Computed values

HSE06 run on KGeO6I (P312), (11-20)-oriented surface, thickness t = 7.6 Å finished: calculated electronic band gap = 2.79 eV
LDA run on In2Ga2Te3S3 (Cm) finished: energy at which optical absorption first reaches 10 per micrometre = 1.593 eV, R(589 nm) = 36.27 %, refractive index n (λ = 589 nm) = 3.772, Im(ñ) at 589 nm = 0.951, refractive index n (λ = 193 nm) = 1.478
PBEsol run on Zr3HfSb2As2 (P3m1), neutral Sb self-interstitial, vs. pure elements, 32 atoms/cell finished: energy of formation = 4.03 eV
HSE06 run on In3Au8 (C2/m), Cd at the In position (next to 11 Au and 1 In), site fraction 1/9 (remark: doubtful: it includes the strain energy of another functional's geometry) finished: substitution energy E_sub = -0.07 eV
HSE06 run on silver aluminum telluride (I-42d), Cr at the Ag position, site fraction 1/8 finished: calculated widest gap in the density of states around E_F = 1.510 eV, calculated energy gap between occupied and unoccupied states = 1.510 eV, total spin moment per cell = 5 μ_B, largest local magnetic moment (spin contribution) = 4.332 μ_B [measured: undoped AgAlTe2 (I-42d): band gap = 2.27 eV (300 K, room-temperature measurement quoted from Tell et al.)]
MACE-MPA-0 (machine-learned potential) run on Bi2Ge2O7 (C2/m), (110)-oriented surface, thickness t = 17.0 Å finished: surface energy per unit area = 0.49 J m⁻²
r2SCAN run on zinc telluride (P6422), Re at the Zn position, site fraction 1/12 finished: length of lattice vector a = 4.215 Å, lattice constant c = 9.795 Å, average bond length at the dopant site (4 nearest neighbors) = 2.767 Å, relative change in volume per atom = -2.564 %
N12 run on FeSi-type GaPd, (001)-oriented surface, thickness t = 12.2 Å finished: work function φ = 4.16 eV
HSE06 run on ZrSe2I2, Te substituting for Se (site 1 of 2) in a sheet, 1 in 12 (remark: doubtful) finished: ionisation energy = 6.33 eV
LDA run on Al4CuNi2Co (R-3m), neutral vacancy on the Cu sublattice, vs. pure elements, 32 atoms/cell (remark: doubtful: it includes the strain energy of another functional's geometry) finished: energy of formation = 0.32 eV
r2SCAN run on V3HfO8 (Pmmm), Fe at the vanadium position (site 1 of 3), site fraction 1/9 finished: density of states within about 0.4 eV of the Fermi energy = 0.282 states/eV per atom, spin polarization around the Fermi energy = 89.74 %, total spin moment per cell = 12 μ_B, largest local magnetic moment (spin contribution) = 3.983 μ_B
PBEsol0 run on CuLaS2 (R-3m) finished: energy at which optical absorption first reaches 10 per micrometre = 4.221 eV, R(589 nm) = 15.12 %, refractive index n (λ = 589 nm) = 2.272, Im(ñ) at 589 nm = 0.000, refractive index n (λ = 193 nm) = 2.536, Im(ñ) at 193 nm = 1.384